DFT results

Task: estimate the HSE06 result for Bi3SbTe6 (Cm).
Answer: computed band gap 0.44 eV

Task: estimate the PBEsol result for Co₄Ni₃PtB₄ (Amm2, #38).
Answer: volume 8.9 Å³ per atom

Q: What does r2SCAN give for In substituting for Zn in Mg3ZnO4 (Pm-3m) (1 in 4) (remark: doubtful: it includes the strain energy of another functional's geometry)?
A: The substitution energy is 2.77 eV.

Task: estimate the r2SCAN+rVV10 result for a neutral Zr vacancy in ZrSnSe4 (C2/m) (36-atom cell).
Answer: density of states within about 0.4 eV of the Fermi level 0.403 states/eV per atom

Task: estimate the PBE result for trigonal Te.
Answer: computed band gap 0.20 eV
When Te (P3221) is measured, the band gap is 0.33 eV (hexagonal).

Task: estimate the PBE result for Ni₂Cu₃ (C2/m, #12).
Answer: shear modulus (Hill average) 61.29 GPa, Young's modulus (Hill average) 163.9 GPa, Poisson's ratio (Hill average) 0.337, longitudinal speed of sound in a polycrystal 5.275 km/s, transverse speed of sound in a polycrystal 2.617 km/s and elastic Debye temperature 388.2 K

Task: estimate the PBE result for the (100) surface of MoCo2B4 (Immm) (4.5 Å film).
Answer: work function 5.14 eV

Task: estimate the rSCAN result for ZrSe₂ (P-3m1, #164).
Answer: computed band gap 0.29 eV
In the lab, ZrSe2 (P-3m1) shows a band gap of 1.12 eV (single crystal, optical absorption).

Task: estimate the r2SCAN+D3(BJ) result for a neutral vacant O site (Va_O) in HfO₂ (P-3m1, #164) (27-atom cell).
Answer: computed widest gap near the Fermi level 3.020 eV and computed gap between filled and empty levels 1.147 eV
In experiments on HfO2 (phase not stated), the band gap is 6.0 eV (gate oxide).

Task: estimate the r2SCAN+D3(BJ) result for a 2D form of 1T'-TaTe₂ (C2/m, #12) (2 layers).
Answer: cleavage energy 0.50 J/m²

Task: estimate the MACE-MPA-0 (machine-learned potential) result for Co₃Cu₂ (P-3m1, #164).
Answer: shear modulus (Hill average) 66.05 GPa, Young's modulus (Hill average) 174.4 GPa, elastic constant C11 264.3 GPa, elastic constant C12 135.9 GPa, elastic constant C13 88.12 GPa and elastic constant C33 304.8 GPa

Task: estimate the r2SCAN+D4 result for the CuPt-ordered InGaSb₂ (11-20) surface (11.2 Å film) (remark: doubtful: it includes the strain energy of another functional's geometry).
Answer: surface energy 0.55 J/m²

Task: estimate the PBE result for the LuF₃ (10-10) surface (P-3m1, #164) (10.1 Å film).
Answer: electron affinity 2.20 eV

Task: estimate the AM05 result for the In₂O₃ (0001) surface (P3₁21, #152) (7.4 Å film).
Answer: surface energy 1.30 J/m²

Task: estimate the PBEsol result for Nb substituting for Ta in Sr2TiTaO6 (I4/m) (1 in 4).
Answer: substitution energy 0.28 eV

Task: estimate the rev-vdW-DF2 result for a sheet of CdPbO2 (P4mm) (2 layers) (remark: doubtful).
Answer: ionization potential 4.00 eV